Q: What does DFT (r2SCAN) give for Li6Mn4Sb5 (I-4)?
A: The volume is 22.7 Å³/atom.

Task: estimate the the RPA on formation and cohesion (on PBEsol's orbitals) result for ZrRh (Pnma).
Answer: cohesive energy by the RPA 6.52 eV per atom

Task: estimate the hybrid DFT (HSE06) result for RbK2AlF6 (Fm-3m, no. 225).
Answer: theoretical band gap 8.25 eV

Task: estimate the r²SCAN linear response, Monte Carlo result for K2NiPdF6 (P4/mmm, no. 123).
Answer: Néel temperature by linear response 590 K

Task: estimate the r²SCAN+rVV10 result for Rb2KAcCl6 (Fm-3m, no. 225).
Answer: density 2.83 g/cm³ and cohesive energy 3.86 eV/atom

Q: What does r²SCAN+rVV10 give for Cs2NiFeO4 (Cm, no. 8)?
A: The formation energy is -1.57 eV/atom.

Task: estimate the DFT (r2SCAN) result for Zr6FeSn2 (P-62m).
Answer: formation energy -0.38 eV/atom

Q: What does DFT (r2SCAN) give for MnV2O4 (I41/amd)?
A: The net moment per magnetic atom with spins free to turn is 0.33 μB and the magnetisation with spins free to turn is 0.15 T.

Task: estimate the DFT (r2SCAN) result for Re3OsIrAl5 (P4mm, no. 99).
Answer: volume 13.9 Å³/atom

Task: estimate the DFT (r2SCAN) result for SrCaCu (P21/m).
Answer: formation energy -0.06 eV/atom

Task: estimate the DFT (PBE) result for L12 FePd3 (Pm-3m).
Answer: density 10.58 g/cm³, cohesive energy 4.11 eV/atom and states at Fermi level 0.66 per eV per atom

Task: estimate the DFT (PBE) result for Nb3VO6 (R-3, no. 148).
Answer: theoretical band gap 0.00 eV

Q: What does DFT (r2SCAN) give for KTiAs (P4/nmm, no. 129)?
A: The magnetic moment is 0.00 μB/atom.

In experiments on Mn2O3 (α, Ia-3), the Néel temperature is 80 K.
Task: estimate the r²SCAN+U fit to orders, Monte Carlo result for Mn2O3 (R-3, no. 148) (transition: Néel).
Answer: Néel temperature by the fit to orders 149 K

Q: What does r²SCANh give for CsNO2 (Amm2, no. 38)?
A: The theoretical band gap is 3.84 eV.

Task: estimate the DFT (r2SCAN) result for B2 ReAl.
Answer: shear modulus 65 GPa and Young's modulus 178 GPa

Task: estimate the DFT (PBE) result for YIr2P2 (I4/mmm, no. 139).
Answer: density 11.22 g/cm³, cohesive energy 6.02 eV/atom and states at Fermi level 0.44 per eV per atom

Q: What does DFT (r2SCAN) give for NaLi2Mg2H7 (I4/mmm, no. 139)?
A: The volume is 10.2 Å³/atom.

Task: estimate the hybrid DFT (HSE06) result for BiCuIn2Te2 (I-4m2, no. 119).
Answer: formation energy -0.29 eV/atom

Task: estimate the DFT (r2SCAN) result for Ti2CrH6 (Fm-3m, no. 225).
Answer: formation energy -0.27 eV/atom

Task: estimate the r²SCAN+U result for K5V10O4F17 (Cmmm, no. 65).
Answer: formation energy -2.82 eV/atom

Experiment gives KAu5 (P6/mmm) a volume of 20.75 Å³/atom (diffraction).
Q: What does DFT (r2SCAN) give for KAu5 (P6/mmm, no. 191)?
A: The volume is 21.4 Å³/atom.

Q: What does DFT (r2SCAN) give for Ba2Cd(CN)6 (C2)?
A: The magnetic moment is 0.00 μB/atom.

Experimentally, ZrO2 (monoclinic, P21/c) has a smallest direct gap of 5.3 eV (electron energy loss spectroscopy).
Q: What does hybrid DFT (HSE06) give for antipolar orthorhombic ZrO2?
A: The theoretical least direct gap is 5.54 eV.

Q: What does hybrid DFT (HSE06) give for CsBaLa3Sb2Se3 (R3m, no. 160)?
A: The formation energy is -1.83 eV/atom.

Q: What does DFT (PBE) give for Mg2CuAlGe2 (P-4m2, no. 115)?
A: The volume is 17.9 Å³/atom.

Q: What does DFT (r2SCAN) give for Na4FeO3 (Pmmn, no. 59)?
A: The magnetic moment is 0.00 μB/atom.

Task: estimate the r²SCAN+U result for Li3CrF6 (P-4n2, no. 118).
Answer: formation energy -3.12 eV/atom

Q: What does DFT (PBE) give for BaBe(BF4)F3 (P21)?
A: The density is 3.46 g/cm³, the energy above competing phases is 29 meV/atom and the cohesive energy is 5.33 eV/atom.

Q: What does r²SCAN+rVV10 give for CsK2Au3S3 (Cmcm, no. 63)?
A: The magnetic moment is 0.00 μB/atom.

Q: What does DFT (r2SCAN) give for MnGaSi (P4/nmm)?
A: The theoretical band gap is 0.00 eV.

Q: What does DFT (r2SCAN) give for Ni2H (P-3m1, no. 164)?
A: The largest atomic moment is 0.49 μB, the magnetisation is 0.00 T, the size of the spin polarisation at Fermi level is 0.0 % and the lead of parallel spins over the best other order is -9 meV per magnetic atom.